According to DFT-PBE, tetragonal GeYSbS4 in I-4m2, #119 has a formation energy of -0.8 eV per atom. At the DFT-PBE level, tetragonal Ta2MnB2 in P4/mbm, #127 shows a lattice parameter along the a axis of 5.838 angstrom and a c-axis lattice parameter of 3.308 angstrom. According to DFT-PBE, rhombohedral Sc4InN5 in R-3m, #166 has a formation energy of -1.4 eV per atom. According to DFT-PBEsol, orthorhombic Ti2CN in Pmm2, #25 has a ρ_calc of 5.252 g/cm3, an avg. NN distance r_NN of 2.116 angstrom, a lattice parameter along the a axis of 3.008 angstrom, a length of lattice vector b of 4.253 angstrom and a c-axis lattice parameter of 9.029 angstrom. At the Stillinger-Weber (force field) level, Zn4STe2Se in Pmm2 shows a compression modulus of 81 GPa. At the HSE06@PBE level, monoclinic CdZnW2O8 in P2, #3 shows a theoretical direct gap E_g,dir of 4.769 eV. According to DFT (r2SCAN), monoclinic GaAlAsP in Cm, #8 (+3% [100] uniaxial strain) has a cell volume per atom of 22 Å³ per atom. According to r²SCAN+D4, In4SeS3 in P1 (-0.75% biaxial strain in the (001) plane) has an electron effective mass of 0.30 m_0. At the DFT-PBE level, 3C-SiC (ε_biax = +1.5% in the (001) plane) shows a directional harmonic mean hole mass ⟨1/m_h*⟩⁻¹ of 0.513 m_0. When unstrained SiC (3C, F-43m) is measured, the hole mass is 0.45 m_e. At the LAK level, monoclinic SnGe3HfSiN8 in Pm, #6 shows a theoretical E_g of 2.2 eV. According to PW91, ScBN2 in P3m1 (remark: doubtful: it includes the strain energy of another functional's geometry) has a formation energy of -0.7 eV per atom. At the DFT (r2SCAN) level, Ge2SiN4 in R3m (+1.5% biaxial strain in the (0001) plane) shows a theoretical E_g of 2.3 eV. According to WC, a 2D sheet of BiSb3Se6 (under an in-plane biaxial strain of +1.5%) has an electron affinity χ of 5.4 eV. At the DFT-PBEsol level, trigonal Sn3S2Se in P-3m1, #164 (-0.5% [11-20] uniaxial strain) shows a cell volume per atom of 25 Å³ per atom. At the DFT (LDA) level, orthorhombic Al3PAs2 in Imm2, #44 (remark: doubtful) shows an electron effective mass of 0.34 m_0. At the DFT-PBEsol level, tetragonal Ba2CaWO6 in I4/m, #87 (remark: without LO-TO splitting) shows a highest Γ-point phonon frequency of 814 cm^-1. Experimentally, it has a highest zone-centre phonon of 834 cm⁻¹ (powder, Raman). According to DFT (r2SCAN), monoclinic GaAl3N4 in Cc, #9 has a lattice parameter along the a axis of 10.78 angstrom, a length of lattice vector b of 6.223 angstrom, a c-axis lattice parameter of 5.392 angstrom, a ρ_calc of 4.026 g/cm3, an avg. NN distance r_NN of 1.893 angstrom and a cell angle beta (conventional cell) of 109.5 °. At the DFT-PBE level, monoclinic Ag5CuSn2 in Pm, #6 (-3.6% [001] uniaxial strain) shows an electronic density of states near the Fermi level (within about 0.2 eV) of 0.286 states/eV per atom, an energy difference ΔE with respect to the unstrained lattice of 6.482 meV atom⁻¹ and an axial stress under uniaxial loading (tensile positive) of -3.273 GPa. At the DFT (r2SCAN) level, rhombohedral HfTi3MoN5 in R3m, #160 shows an electronic density of states near the Fermi level (within about 0.2 eV) of 0.454 states/eV per atom. According to DFT-PBEsol, rhombohedral PtTe in R-3m, #166 (ε_biax = -1% in the (0001) plane) has an electronic density of states near the Fermi level (within about 0.2 eV) of 0.485 states/eV per atom and a Fermi-surface average of v_F of 8.051 10⁵ m/s. At the PET-OMat-S (machine-learned potential) level, rhombohedral Ta2MoCo9 in R-3m, #166 shows a lowest zone-center optical phonon frequency (negative if imaginary) of 103.1 cm^-1. According to LAK, hexagonal Ba3SrNb2O9 in P6_3/mmc, #194 has a theoretical E_g of 3.9 eV. According to DFT-PBE, TaV2 Laves phase in Fd-3m, #227 (ε_biax = -4.5% in the (001) plane) has an electronic density of states near the Fermi level (within about 0.2 eV) of 1.039 states/eV per atom. According to DFT-PBEsol, orthorhombic InGa2Al2Sb5 in Imm2, #44 (at 4 gigapascals) has a cell volume per atom of 28 Å³ per atom. At the DFT-PBE level, orthorhombic La3TaO7 in Cmmm, #65 (ε_biax = +1% in the (001) plane) shows a lattice parameter along the a axis of 7.815 angstrom, a length of lattice vector b of 11.28 angstrom, a c-axis lattice parameter of 3.944 angstrom, a ρ_calc of 6.780 g/cm3, an avg. NN distance r_NN of 2.183 angstrom and a minimum first-shell distance around Ta of 1.972 angstrom. According to r²SCAN+D3(BJ), rhombohedral MgSnSSe in R3m, #160 (remark: doubtful: it includes the strain energy of another functional's geometry) has a formation energy of -1.0 eV per atom. At the DFT-PBEsol level, BaPbZr2O6 in P4/mmm (-1.6% uniaxial strain along [001]) (remark: doubtful) shows a directional harmonic mean hole mass ⟨1/m_h*⟩⁻¹ of 1.513 m_0. According to DFT-PBE, beta-quartz GeO2 (remark: doubtful) has a directional harmonic mean hole mass ⟨1/m_h*⟩⁻¹ of 3.519 m_0. At the EAM (force field) level, orthorhombic WMo in Cmme, #67 (ε_biax = -0.8% in the (001) plane) (remark: without LO-TO splitting) shows a highest Γ-point phonon frequency of 271 cm^-1. According to DFT-PBE, hexagonal ScNi6AsP3 in P-6m2, #187 (-1.2% [0001] uniaxial strain) has a lattice parameter along the a axis of 6.731 angstrom, a c-axis lattice parameter of 3.509 angstrom, a ρ_calc of 6.814 g/cm3, an avg. NN distance r_NN of 2.322 angstrom, a minimum first-shell distance around Ni of 2.201 angstrom and a distance from Ni to its farthest first-shell neighbor of 2.765 angstrom. At the PBE+D3 level, Cd6HgTe7 in R3m (remark: doubtful: the gap is so narrow that the bands may be inverted) shows an electron effective mass of 0.03 m_0. At the DFT-PBE level, tetragonal CdZnSe2 in P-4m2, #115 (remark: without LO-TO splitting) shows a highest Γ-point phonon frequency of 188 cm^-1.